Simulation summary

Compound, Space group, System, experiment, Theory, Remark, Result
CsRbGeF6, F-43m, "(110) surface, 9.5 Å film", -, HSE06@PBE, -, calculated VBM–CBM gap 8.11 eV
ordered GaP0.5As0.5, P3m1, "Ge substitutional on Ga (site 1 of 6), 1 in 18", -, DFT-PBEsol, -, energy of substitution 1.29 eV
GaIn2P3, Cmc21, -, -, PET-OMat-S (machine-learned potential), -, G_VRH 36.99 GPa; E_VRH 92.93 GPa; highest phonon frequency at q = 0 for the cell used in the calculation 344.9 cm-1; ΔE_mix vs. P63mc GaP and P63mc InP 4.220 meV per atom; polycrystalline Poisson's ratio ν (Hill average) 0.256; Vickers hardness HV from an empirical formula 5.585 GPa
ordered TiCl1.5Br1.5, Pm, -, -, optB88-vdW, -, magnetic moment per atom 0.00 μB/atom
In7Pt3, Im-3m, "neutral Pt self-interstitial, 40-atom cell, In-rich", -, DFT (LDA), doubtful: it includes the strain energy of another functional's geometry, formation enthalpy 2.18 eV
CrTiC2, R-3m, "neutral missing Cr atom, 28-atom cell", -, revPBE, "doubtful: the average over energy may be far from the value at the Fermi level itself, and can even change the other way", electronic density of states near the Fermi level (within about 0.4 eV) 0.488 states/eV per atom
(11-20) AgW2 surface, P-3m1, 11.6 Å film, -, DFT-r2SCAN, doubtful: it includes the strain energy of another functional's geometry, surface energy 2.41 J/m²
W2Mo2S7Se, P3m1, "Cl substituting for Se, 1 in 4", -, PBE+D3(BJ), "doubtful: the moment doesn't fit the electron count, so bands are partly filled on this k-mesh", total magnetic moment per cell 0.776 μ_B; highest spin moment of any atom 0.160 μ_B
(11-20) WTaC surface, P3m1, 9.2 Å film, -, DFT-PBE, -, calculated VBM–CBM gap 0.00 eV
In3GaP4, R3m, "Ge substituting for Ga, 1 in 4", -, DFT-PBE, -, energy of substitution 1.16 eV
Ag, Fm-3m, -, "volume 17.05 Å³/atom (293 K, diffraction)", rev-vdW-DF2, -, volume per atom 17.7 A^3/atom
Ga3Al2PSb2As2, Cm, -, -, DFT-PBEsol, -, formation energy from the elements -0.26 eV/atom
Cs4SnPb3I12, Im-3m, -, -, DFT-PBEsol, -, density 4.783 g cm⁻³; ⟨dNN⟩ 3.366 Å; cell parameter a 12.47 Å; average distance d_avg from Sn to the 6 nearest atoms 3.088 Å; average distance d_avg from Pb to the 6 nearest atoms 3.128 Å
Ga4InAlSe6, -, two-dimensional (2D) nanosheet, -, DFT-PBE, doubtful: the cell and its end members may not have kept one structure, E_mix (reference: AlGa5Se6 and AlIn5Se6 sheets of the same type) 3.79 meV per atom
TlGaAl2, P2/m, -, -, MS2, -, electronic density of states near the Fermi level (within about 0.4 eV) 0.427 states/eV per atom
Si2CGe, P-4m2, "neutral F in an interstitial position, 32-atom cell, from the pure elements", -, SCAN, doubtful: it includes the strain energy of another functional's geometry, formation enthalpy -1.78 eV
Ti3CN2, Immm, -, -, DFT (LDA), -, electronic density of states near the Fermi level (within about 0.4 eV) 0.340 states/eV per atom
(11-20) ordered PbS0.6Se0.4 surface, R-3m, 6.3 Å film, -, MACE-MPA-0 (machine-learned potential), -, surface energy 0.42 J/m²
MoSiC2, P63mc, "Al substitutional on Si, 1 in 8", -, DFT-PBEsol, doubtful: it includes the strain energy of another functional's geometry, energy of substitution 0.41 eV
ZnPt3, -, "film, in (111) orientation,, about 9 Å thick, with Li for the outermost Zn", -, DFT-PBEsol, -, E_vac − EF 5.04 eV
Co2Ir, Immm, -, -, SevenNet-l3i5 (machine-learned potential), -, K0 225 GPa
(111) fcc Ni surface, -, 12.2 Å film, -, DFT (LDA), -, electronic density of states near the Fermi level (within about 0.2 eV) 1.880 states/eV per atom; electron spin polarization in an energy window around EF -80.73 %; highest spin moment of any atom 0.684 μ_B
ZnSiPAs, -, "film, in (11-20) orientation,, about 8 Å thick (on the ordered crystal's own axes), with Sb for the outermost As", -, DFT-PBEsol, -, E_vac − E_CBM 4.60 eV
low quartz (SiO2), -, "(0001) facet, 7.3 Å film", -, DFT-PBE, -, ⟨dNN⟩ 1.590 Å; film thickness measured between the outermost atomic centers 6.642 Å; shortest interatomic contact 1.523 Å
ordered CsPbCl1.5Br1.5, Pmmm, -, -, MACE-MPA-0 (machine-learned potential), -, formation energy from the elements -1.55 eV/atom
Sc2AlN3, C2/m, "Sr substituting for Sc (site 1 of 2), 6.25% Sr", -, DFT-PBE, doubtful, total magnetic moment per cell 0.042 μ_B; highest spin moment of any atom 0.008 μ_B
(11-20) wurtzite InP surface, -, 10.4 Å film, "InP (P63mc): band gap 1.42 eV (nanostructure, 300 K, photoluminescence)", HSE06@PBE, -, calculated minimum direct band gap 1.921 eV
(100) D022 Al3Ta surface, I4/mmm, 9.7 Å film, -, DFT-PBE, -, ⟨dNN⟩ 2.716 Å; film thickness measured between the outermost atomic centers 7.771 Å; shortest interatomic contact 2.660 Å
ZrMoS4, P-6m2, "As substituting for S (next to 3 Zr), 6.25% As", -, DFT-PBE, -, electronic density of states near the Fermi level (within about 0.4 eV) 0.301 states/eV per atom
ReWSe4, Cm, "two-dimensional (2D) nanosheet, 1 layer", -, PBE+D3(BJ), -, E_vac − EF 4.29 eV
PtSSe, P3m1, "Cr substitutional on Pt, 1 in 9", -, DFT-PBEsol, -, electronic density of states near the Fermi level (within about 0.4 eV) 0.192 states/eV per atom; electron spin polarization in an energy window around EF 11.52 %; total magnetic moment per cell 2.788 μ_B; highest spin moment of any atom 3.109 μ_B
TiO2, Pnma, -, "TiO2 (anatase, I41/amd): band gap 3.26 eV (powder, 300 K, UV-VIS-NIR reflection spectroscopy)", LAK, -, calculated VBM–CBM gap 3.55 eV